Calculated properties

| formula | space group | system | functional | remark | result | experimental value |
|---|---|---|---|---|---|---|
| AgTl | P4/mmm | - | r²SCAN | doubtful: it relaxed to a cell whose proportions differ from the given one's by over 8% | density of states within about 0.2 eV of the Fermi energy 0.335 states/eV per atom; ⟨v<sub>F</sub>⟩ 12.06 10⁵ m/s; G<sub>H</sub> 1.71 GPa; E<sub>VRH</sub> 5.07 GPa; C<sub>11</sub> 50.66 GPa; C<sub>12</sub> 46.70 GPa | - |
| gray tin (Sn) | - | - | PW91 | - | density of states within about 0.2 eV of the Fermi energy 0.082 states/eV per atom; G<sub>H</sub> 20.61 GPa; E<sub>VRH</sub> 52.11 GPa; C<sub>11</sub> 56.16 GPa; C<sub>12</sub> 27.16 GPa; C<sub>44</sub> 26.08 GPa | C11 = 69 GPa (gray tin, 300 K), C12 = 29.3 GPa (inelastic neutron scattering), C44 = 36.2 GPa (inelastic neutron scattering); Sn (β (tetragonal), I41/amd): Young's modulus = 44 GPa; Sn (β, I41/amd): shear modulus = 18.4 GPa (293 K) |
| HgSn<sub>2</sub> | Fm-3m | - | r²SCAN | doubtful | density of states within about 0.2 eV of the Fermi energy 0.325 states/eV per atom; ⟨v<sub>F</sub>⟩ 7.271 10⁵ m/s | - |
| Mo<sub>2</sub>RhNiAl<sub>4</sub> | R-3m | at 4 GPa | DFT-LDA | - | density of states within about 0.2 eV of the Fermi energy 1.048 states/eV per atom | - |
| W<sub>3</sub>GeSi<sub>5</sub> | Cm | strained +4.5% in shear between [001] and [010] | optB88-vdW | doubtful | density of states within about 0.2 eV of the Fermi energy 0.118 states/eV per atom | - |
| VSnS<sub>3</sub>Se | P3m1 | - | r2SCAN+rVV10 | - | density of states within about 0.2 eV of the Fermi energy 0.247 states/eV per atom; spin polarisation in the vicinity of the Fermi level 87.05 %; highest spin magnetic moment among all atomic sites 1.336 μB | - |
| MnFeCo<sub>2</sub> | Imm2 | ε<sub>biax</sub> = +2.4% in the (001) plane | GGA-PBEsol | - | density of states within about 0.2 eV of the Fermi energy 0.891 states/eV per atom; ⟨v<sub>F</sub>⟩ 2.938 10⁵ m/s; spin polarisation in the vicinity of the Fermi level 7.55 %; highest spin magnetic moment among all atomic sites 2.844 μB; average in-plane normal stress (+ tensile, − compressive) 8.353 GPa | - |
| WReS<sub>2</sub>Se<sub>2</sub> | P3m1 | - | GGA-PBE | - | density of states within about 0.2 eV of the Fermi energy 0.490 states/eV per atom | - |
| PdNiSi<sub>2</sub> | P4mm | - | RPBE | - | density of states within about 0.2 eV of the Fermi energy 0.309 states/eV per atom; ⟨v<sub>F</sub>⟩ 6.045 10⁵ m/s | - |
| TaReS<sub>4</sub> | P-6m2 | - | r2SCAN+rVV10 | - | density of states within about 0.2 eV of the Fermi energy 0.637 states/eV per atom | - |
| TiWCr<sub>2</sub>C<sub>2</sub> | P4mm | uniaxial strain ∥ [110]: +0.75% | vdW-DF-cx | - | density of states within about 0.2 eV of the Fermi energy 0.596 states/eV per atom | - |
| half-Heusler MgCuSb | - | - | PBE+D3 | - | density of states within about 0.2 eV of the Fermi energy 0.140 states/eV per atom | - |
| SbAgSn<sub>2</sub>Al<sub>2</sub> | P-6m2 | - | DFT-LDA | doubtful | density of states within about 0.2 eV of the Fermi energy 0.344 states/eV per atom | - |
| Ti3AlB | Pm-3m | -3.6% uniaxial strain along [110] | WC | - | density of states within about 0.2 eV of the Fermi energy 0.612 states/eV per atom | - |
| Ni2AsI | - | sheet | rSCAN | - | density of states within about 0.2 eV of the Fermi energy 0.750 states/eV per atom; spin polarisation in the vicinity of the Fermi level -45.41 %; highest spin magnetic moment among all atomic sites 0.656 μB | - |
| BaSr4 | R-3m | - | r²SCAN | - | density of states within about 0.2 eV of the Fermi energy 1.312 states/eV per atom | - |
| Ta<sub>2</sub>Se<sub>5</sub> | Cmmm | - | r²SCAN | - | density of states within about 0.2 eV of the Fermi energy 0.570 states/eV per atom | - |
| AlBP<sub>2</sub> | C2/m | - | DFT-LDA | - | density of states within about 0.2 eV of the Fermi energy 0.261 states/eV per atom | - |
| NbW2Mo3 | Cmm2 | - | r2SCAN+rVV10 | - | density of states within about 0.2 eV of the Fermi energy 0.455 states/eV per atom | - |
| VSe<sub>2</sub> | - | ultrathin sheet | GGA-PBEsol | - | density of states within about 0.2 eV of the Fermi energy 0.574 states/eV per atom; spin polarisation in the vicinity of the Fermi level -12.41 %; highest spin magnetic moment among all atomic sites 0.506 μB | - |
| HfTiC2 | P4/mmm | - | GGA-PBEsol | - | density of states within about 0.2 eV of the Fermi energy 0.143 states/eV per atom; G<sub>H</sub> 188.1 GPa; E<sub>VRH</sub> 452.9 GPa; C<sub>11</sub> 497.9 GPa; C<sub>12</sub> 155.1 GPa; C<sub>13</sub> 109.7 GPa | - |
| Pt<sub>5</sub>InSi | P4/mmm | - | GGA-PBE | - | density of states within about 0.2 eV of the Fermi energy 0.439 states/eV per atom | - |
| Zr<sub>2</sub>Ti<sub>3</sub>N<sub>5</sub> | R-3m | under biaxial strain of +1% in the (0001) plane, other dimensions fixed | AM05 | - | density of states within about 0.2 eV of the Fermi energy 0.394 states/eV per atom; energy difference ΔE with respect to the unstrained lattice 4.057 meV per atom; average in-plane normal stress (+ tensile, − compressive) 6.056 GPa | - |
| CuSnO<sub>2</sub> | P4mm | uniaxial strain ∥ [100]: +1.5% | DFT-LDA | - | density of states within about 0.2 eV of the Fermi energy 0.393 states/eV per atom; ⟨v<sub>F</sub>⟩ 3.650 10⁵ m/s; uniaxial stress σ (positive in tension) 2.135 GPa | - |